Simulation summary

chalcostibite CuSbS₂ (Pnma), at 8 GPa by DFT (r2SCAN) => V/N 18.7 Å^3/atom; vs experiment: CuSbS2 (Pnma) at ambient pressure: volume = 20.70 Å³/atom (diffraction)
Ca₃PN₃ (P4/mmm), on the lattice of Ca3BN3 by DFT (PBEsol) => computed Eg 0.00 eV
MgHg3S4 (C2/m) by r2SCAN+rVV10+SOC (remark: doubtful) => CBM effective mass 0.45 m₀
Ga₇As₄Sb₃ (R3m), at 4 GPa by DFT (r2SCAN) => lowest optical phonon frequency at Γ (imaginary shown as negative) 30.72 cm⁻¹
cadmium zirconium nitride (CdZr₂N) (R3m) by PET-OMat-S (machine-learned potential) => formation enthalpy -0.99 eV per atom
ZrBa₂GeO₆ (Fm-3m), on the lattice of Ba2ZrSnO6 by DFT (PBEsol) => mean nearest-neighbor separation 2.201 Å, ⟨dNN⟩ (Ge site, 6-fold coordination) 2.000 Å
NbCo₂Ti intermetallic (Fm-3m) by optB88-vdW (remark: without LO-TO splitting) => top zone-centre optical mode 239 cm⁻¹
La₂SrS₂F₄ (I4/mmm) by HISS (remark: without LO-TO splitting) => top zone-centre optical mode 388 cm⁻¹
CsK₃Cu₃Ag intermetallic (Pmm2) by PET-OMAD-S (machine-learned potential) => K0 13 GPa
CdMg₅Te₂SSe₃ (Pmm2) by HISS => computed Eg 0.92 eV
chalcopyrite MgSiP₂ by SCAN+rVV10 (remark: doubtful: it includes the strain energy of another functional's geometry) => formation enthalpy -0.52 eV per atom
AgC2N3 (Pnma), -1% biaxial strain in the (001) plane by hybrid DFT (HSE06) => computed Eg 4.79 eV
ZrIn₂Ga intermetallic (I4/mmm), at 1 GPa by hybrid DFT (HSE06) => density of states N(E) averaged over approximately EF ± 0.2 eV 0.256 states/eV per atom, average band velocity magnitude at EF 8.462 10⁵ m/s
zirconium zinc nitride (Zr₂ZnN) (Cmcm) by r2SCAN+D3(BJ)+SOC => density of states N(E) averaged over approximately EF ± 0.2 eV 0.448 states/eV per atom
lead cadmium sulfide (PbCd₂S₃) (Imm2), +1.5% uniaxial strain along [001] by DFT (PBEsol) (remark: without LO-TO splitting) => top zone-centre optical mode 285 cm⁻¹
H2P2ZrO6 (P-3m1) by r2SCAN+D3(BJ) => V/N 12.4 Å^3/atom; vs experiment: volume = 12.89 Å³/atom (diffraction)